First-principles data

HfWO4 (space group Cmmm), at p = 8 GPa by r²SCAN+rVV10 → DOS near EF (about ±0.2 eV) 0.650 states/eV per atom
tetragonal Ruddlesden-Popper Hf2Sr3O7 by GGA-PBEsol → cell volume per atom 14.5 Å³ per atom
ZnSnSe2 (space group R3m) by optB86b-vdW → effective mass of electrons 0.35 m_0
Fe4SiO8 (space group P-1) by PBE+U → total magnetic moment per atom 0.00 μ_B/atom
SnSi11 (space group P-4m2), (001) in-plane biaxial strain of +2% by r²SCAN → calculated Eg (direct) 0.391 eV
HfZrGeSnO8 (space group I-4) by GGA-PBE → effective mass of electrons 0.50 m_0
Rh4SiAs (space group R-3m) by PET-OMat-S (machine-learned potential) → Voigt–Reuss–Hill shear modulus 64.10 GPa, Young's modulus (Voigt–Reuss–Hill average) 173.0 GPa, elastic stiffness coefficient c11 273.3 GPa, elastic stiffness coefficient c12 134.2 GPa, elastic stiffness coefficient c13 165.7 GPa, elastic stiffness coefficient c33 243.8 GPa
KNbO3 (space group Amm2), +2% uniaxial strain along [100] by GGA-PBE → longest O bond length in the first coordination shell 2.041 Å, average strain perpendicular to the loading direction -0.756 %
ZrTiN2 (space group P-6m2) by GGA-PBEsol → ΔHf -1.83 eV atom⁻¹
AlFeBi2O6 (space group P4/mmm) by r²SCAN (remark: doubtful) → highest spin moment of any atom 3.693 μB
Ge2SSe (space group Pmn2_1), (010) in-plane biaxial strain of -1.6% by SCAN → calculated energy band gap 0.51 eV; vs measured: unstrained Ge2SSe (alloy, Pnma): band gap = 1.28 eV (optical absorption)
InSe (indium(II) selenide) (space group R3m) by PBE+D3 → ΔHf -0.58 eV atom⁻¹; vs measured: formation enthalpy = -118 kJ/mol (at 298 K)
rock-salt HfC (space group Fm-3m), -2.4% biaxial strain in the (001) plane, other dimensions held by PET-OMat-S (machine-learned potential) → min. optical phonon freq. at Γ (imag. as negative) 372.6 cm⁻¹
InY4N5 (space group R-3m), with the lattice vectors of Sc4InN5 by GGA-PBEsol → average nearest-neighbor distance 2.246 Å, mean Y-site bond distance (CN = 6) 2.263 Å
Ni3Mo2P (space group P6_3/mmc), (10-10) in-plane biaxial strain of -2.25% by SevenNet-l3i5 (machine-learned potential) → cell volume per atom 11.8 Å³ per atom
NiSi (nickel monosilicide) (space group Pmmn) by SCAN → DOS near EF (about ±0.2 eV) 0.252 states/eV per atom, average Fermi velocity 6.086 10⁵ m/s